{"formula": "NbTi5C2N2", "sg": "C2", "xc": "MACE-MPA-0 (machine-learned potential)", "VRH shear modulus G [GPa]": 107.1, "polycrystalline Young's modulus (Hill) [GPa]": 276.6, "VRH Poisson's ratio": 0.291, "polycrystalline longitudinal elastic wave velocity v_l [km/s]": 8.186, "transverse elastic wave velocity in the polycrystal [km/s]": 4.444, "elastic Debye temperature θ_D [K]": 649.0}
{"formula": "HfZr4C2N3", "sg": "R3m", "case": "under 8 GPa pressure", "xc": "PET-MAD-S 1.6 (machine-learned potential)", "volume [Å^3/atom]": 12}
{"formula": "HfZr4NbN6", "sg": "Cm", "xc": "r2SCAN", "formation enthalpy [eV per atom]": -1.9}
{"formula": "Rh3Pd2Ni2", "sg": "R3m", "xc": "PBE", "N(E) within ~0.2 eV of E_F [states/eV per atom]": 1.665, "spin polarization near the Fermi level [%]": -33.30, "highest spin magnetic moment among all atomic sites [μ_B]": 0.820}
{"formula": "sodium yttrium fluoride", "sg": "R-3m", "experimental value": "NaYF4 (β, fluorite structure, Fm-3m): density 3.87 g/cm³ (298 K)", "xc": "PBE", "a [Å]": 3.942, "c-axis lattice parameter [Å]": 19.15, "ρ_calc [g cm⁻³]": 3.632, "mean nearest-neighbor separation [Å]": 2.271, "shortest Y nearest-neighbour distance [Å]": 2.151, "longest center-to-vertex distance in the Y coordination polyhedron [Å]": 2.334}
{"formula": "rock-salt ZrN", "sg": "Fm-3m", "experimental value": "volume 11.99 Å³/atom (diffraction)", "xc": "PW91", "volume [Å^3/atom]": 12}
{"formula": "BaAlBO3F2", "sg": "P-62c", "experimental value": "optical gap 7.52 eV (UV absorption edge)", "xc": "PBE0@PBE", "calculated band-gap energy [eV]": 9.1}
{"formula": "ScAlGa2O6", "sg": "R3", "xc": "SevenNet-l3i5 (machine-learned potential)", "volume [Å^3/atom]": 10}